Crystal	Space group	Case	Functional	Remark	Result	measured
InGaAs2	P3m1	-	PBE	-	bulk modulus 53 GPa	-
MgZnO$_2$	P$\bar{4}$m2	(001) biaxial strain, ε = +1.5%	PET-OMat-S (machine-learned potential)	-	volume 12.4 Å³/atom	-
PtCuAl3	P3m1	-	PET-OMat-S (machine-learned potential)	-	energy of formation -0.61 eV/atom	-
δ′-Ti2N	I41/amd	+1.6% biaxial strain in the (001) plane	PBEsol	-	density of states within about 0.2 eV of the Fermi level 0.463 states/eV per atom	-
FeNi$_6$O$_8$	R$\bar{3}$m	-	PBE+U	-	volume 9.9 Å³/atom	-
HfVSe2Te2	-	sheet	PBEsol	-	net moment 0.23 μB/atom	-
Sc2AlGaO6	R3	-	PW91	-	mean electron mass 2.31 m_e	-
Na2Si2O5	P4/mmm	-0.5% biaxial strain in the (100) plane	PBEsol	-	volume 9.6 Å³/atom	unstrained Na2Si2O5 (P21/c): volume 12.80 Å³/atom (diffraction)
GePb$_3$C$_6$	R3m	-	rev-vdW-DF2	-	energy of formation 1.14 eV/atom	-
NbSiC$_2$	P$\bar{4}$m2	-	optB88-vdW	-	density of states within about 0.2 eV of the Fermi level 0.703 states/eV per atom; mean Fermi velocity 3.263 10⁵ m/s	-
Mn$_2$SSe	C222	-	HSE06	-	net moment 0.00 μB/atom	-
In5B3N8	Cmm2	-	PBEsol	-	hole mass (harmonic mean over directions) 0.190 m_e	-
rock-salt HfN	Fm-3m	-	PBE	-	density of states at the Fermi level 0.299 states/eV per atom; mean Fermi velocity 11.17 10⁵ m/s	-
barium zirconium sulfide (BaZrS$_3$)	P6$_3$/mmc	-	PET-OMat-S (machine-learned potential)	-	volume 26.0 Å³/atom	-
In3PAs2	Imm2	-	r²SCAN	-	hole mass (harmonic mean over directions) 0.070 m_e; shear modulus (Hill average) 30.64 GPa; Young's modulus (Hill average) 78.75 GPa; Poisson's ratio (Hill average) 0.285; Vickers hardness (empirical estimate) 4.627 GPa	-
lead zirconate (PbZrO$_3$)	Amm2	-	HSE06@PBE	-	calculated band gap 3.67 eV	-
Pt$_5$InP	P4/mmm	(110) biaxial strain, ε = -1%	PET-MAD-S 1.6 (machine-learned potential)	-	energy relative to the unstrained cell 3.588 meV/atom; mean in-plane stress, positive in tension -3.595 GPa	-
Ba2Li2CS	P-6m2	-	PET-MAD-S 1.6 (machine-learned potential)	-	bulk modulus 40 GPa	-
Zn$_2$SeTe	P3m1	-	revPBE	-	calculated smallest direct gap 0.550 eV	ZnSe0.5Te0.5 (alloy, F-43m): band gap 2.3 eV
Cu₂HgSnO₄	I4̄2m	-	SevenNet-0 (machine-learned potential)	-	lowest optical phonon at the zone centre (negative if imaginary) -53.82 cm⁻¹	-
SnGe$_4$Si	Imm2	(001) biaxial strain, ε = +1%	PBEsol	-	longest distance from Si to its first shell of neighbours 2.573 Å; strain normal to the (001) plane -0.842 %	-
CdMg$_4$O$_5$	I$\bar{4}$m2	-	SCAN	-	volume 12.6 Å³/atom	-
CrMoN$_2$	P$\bar{3}$m1	(0001) biaxial strain, ε = +3%	PBE	doubtful	volume 9.5 Å³/atom	-
GeSi$_3$	R3m	1 GPa	GFN1-xTB (tight binding)	-	volume 22.3 Å³/atom	-
Ga$_2$TeS	Fmmm	1.5 GPa	PBEsol	-	volume 22.6 Å³/atom	-
ZrPtSi	F$\bar{4}$3m	(001) biaxial strain, ε = -0.5%	PET-MAD-S 1.6+D3(BJ) (machine-learned potential)	-	volume 18.7 Å³/atom	unstrained ZrPtSi (Pnma): volume 16.17 Å³/atom (295 K, diffraction)
BiAs$_3$Se$_2$Te$_4$	R3m	-	optB88-vdW	doubtful: it includes the strain energy of another functional's geometry	energy of formation -0.08 eV/atom	-
In$_7$PAs$_6$	R3	(11$\bar{2}$0) biaxial strain, ε = +1.5%	GFN1-xTB (tight binding)	-	volume 28.2 Å³/atom	-
ScInO3	Cm	-	LDA	-	energy of formation -2.78 eV/atom	-
chalcopyrite AgInSe2	I-42d	-	rSCAN	doubtful: it includes the strain energy of another functional's geometry	energy of formation -0.52 eV/atom	formation enthalpy -241.8 kJ/mol
Pb2HfTiO6	P4mm	-	r2SCAN0	-	calculated band gap 4.55 eV	-
LaNi$_2$Ge$_2$	I4/mmm	-	WC	-	density of states within about 0.2 eV of the Fermi level 0.821 states/eV per atom	-